Computed values

| formula | space group | case | method | remark | result | experimental value |
|---|---|---|---|---|---|---|
| tungsten difluoride dioxide | Pmc21 | (100) in-plane biaxial strain of +2%, no out-of-plane cell relaxation | LDA | - | calculated band gap 2.14 eV | - |
| FeCoPt2B4 | Pm | +1.6% biaxial strain in the (100) plane | LDA | - | longest distance from B to its first shell of neighbours 2.256 Å; strain normal to the (100) plane -1.353 % | - |
| high quartz (silica) | - | uniaxial [0001] strain of -0.5% | PBE | without LO-TO splitting | highest zone-center phonon frequency 1164 cm⁻¹ | unstrained SiO2 (P42/mnm): highest zone-centre phonon = 966.2 cm⁻¹ (Raman) |
| hcp scandium | - | - | PBEsol | - | elastic Debye temperature 380.3 K | Debye temperature = 345.3 K (α, 0 K, calorimetric) |